Formula  Space group  Method  Bulk modulus [GPa]  measured
Fe2PtPd9  P4/mmm  MACE-MPA-0 (machine-learned potential)  174  -
cubic perovskite rubidium tin iodide  -  DFT (PBEsol)  18  -
NiPt3Ge2Si2  Pm  SevenNet-l3i5 (machine-learned potential)  156  -
Zn6SnO8  Fm-3m  DFT (r2SCAN)  159  -
rock-salt indium nitride  Fm-3m  GFN1-xTB (tight binding)  123  bulk modulus = 170 GPa
Al3P2As  I-4m2  DFT (r2SCAN)  86  -
rutile-type silica  -  DFT (PBE)  270  bulk modulus = 316 GPa (stishovite, adiabatic)
CuRh  P-6m2  SevenNet-l3i5 (machine-learned potential)  198  -
Ga4AlP2Bi3  R3m  PET-OMat-S (machine-learned potential)  44  -
Sn3S2Se4  R3  PET-MAD-S 1.6+D3(BJ) (machine-learned potential)  38  -
InTlAsCl  Fmmm  PET-OMat-S (machine-learned potential)  21  -
ordered Cd0.25Zn0.75S  P-43m  Stillinger-Weber (force field)  85  -